Calculated properties

1. Tm2Hf2O7 in Ama2: HSE06 hybrid DFT (remark: 4f levels left out) calculated E_g (direct) 5.40 eV
2. löllingite-type As2Ru: HSE06 hybrid DFT calculated E_g (direct) 1.57 eV, calculated fundamental gap including spin–orbit effects 0.97 eV; vs measured: band gap 0.69 eV (powder, temperature-dependent resistivity)
3. LuAM (Al2Lu4O9): HSE06 hybrid DFT calculated E_g (direct) 5.79 eV, calculated fundamental gap including spin–orbit effects 5.76 eV
4. Al6Be2O18RbScV2 in #166: HSE06 hybrid DFT calculated E_g (direct) 4.37 eV
5. Na5S15SbSm6Sr5 in #119: HSE06 hybrid DFT (remark: 4f levels left out) calculated E_g (direct) 2.11 eV, calculated fundamental gap including spin–orbit effects 2.02 eV
6. Ba3CsF3N6O in #12: HSE06 hybrid DFT calculated E_g (direct) 4.10 eV
7. Cu2ScSe2Te2Y in #11: HSE06 hybrid DFT calculated E_g (direct) 1.18 eV, calculated fundamental gap including spin–orbit effects 0.82 eV, calculated density 5.69 g cm⁻³, energy above the lowest-energy combination of other phases 52 meV atom⁻¹
8. AsCsSiTe in #215: HSE06 hybrid DFT calculated E_g (direct) 2.44 eV, calculated fundamental gap including spin–orbit effects 2.19 eV
9. O10PtSi4Sr in #130: HSE06 hybrid DFT calculated E_g (direct) 5.03 eV, calculated density 4.19 g cm⁻³, energy above the lowest-energy combination of other phases 5 meV atom⁻¹
10. BO3Sm in #15: HSE06 hybrid DFT (remark: 4f levels left out) calculated E_g (direct) 6.64 eV
11. CsLaTe3Zn in #63: HSE06 hybrid DFT calculated E_g (direct) 2.32 eV; vs measured: band gap 2.12 eV (orthorhombic, approximate)
12. In2O7Ti2 in #12: HSE06 hybrid DFT calculated E_g (direct) 4.86 eV, calculated fundamental gap including spin–orbit effects 4.86 eV
13. TiO2(HF)·H2O in #2: HSE06 hybrid DFT calculated E_g (direct) 4.69 eV
14. CsGaSe2-mC64 in #15: HSE06 hybrid DFT calculated E_g (direct) 2.98 eV
15. Gd2LuMg2NO11Si3 in #82: HSE06 hybrid DFT calculated E_g (direct) 3.80 eV, calculated fundamental gap including spin–orbit effects 3.79 eV
16. Bi4O11Ta2 in #2: HSE06 hybrid DFT calculated E_g (direct) 4.14 eV, calculated fundamental gap including spin–orbit effects 3.76 eV, calculated density 9.16 g cm⁻³, energy above the lowest-energy combination of other phases -1 meV atom⁻¹; vs measured: Bi4O11Ta2 (phase not stated): density 9.306 g/cm³ (from XRD lattice parameters)
17. ordered Mg0.5Cd0.5InAsTe in #31: HSE06 hybrid DFT calculated E_g (direct) 1.04 eV, calculated fundamental gap including spin–orbit effects 0.89 eV
18. ordered In0.5Al0.5BO3 in #155: r2SCAN meta-GGA calculated E_g (direct) 4.76 eV
19. BiF2InO2 in #14: HSE06 hybrid DFT calculated E_g (direct) 3.17 eV, calculated fundamental gap including spin–orbit effects 2.89 eV, calculated density 7.97 g cm⁻³, energy above the lowest-energy combination of other phases 36 meV atom⁻¹
20. RbIn(CO3)(OH)2 in #63: HSE06 hybrid DFT calculated E_g (direct) 5.25 eV, calculated fundamental gap including spin–orbit effects 5.25 eV
21. LuO4Pu in #12: HSE06 hybrid DFT calculated E_g (direct) 1.84 eV
22. I10PtTb6 in #2: HSE06 hybrid DFT (remark: 4f levels left out) calculated E_g (direct) 1.19 eV, calculated fundamental gap including spin–orbit effects 1.02 eV
23. GeS4Sb2 in #166: HSE06 hybrid DFT calculated E_g (direct) 0.79 eV, calculated fundamental gap including spin–orbit effects 0.72 eV
24. K2Ba5Mg4Mn8As12 in I4/mmm: HSE06 hybrid DFT calculated E_g (direct) 1.20 eV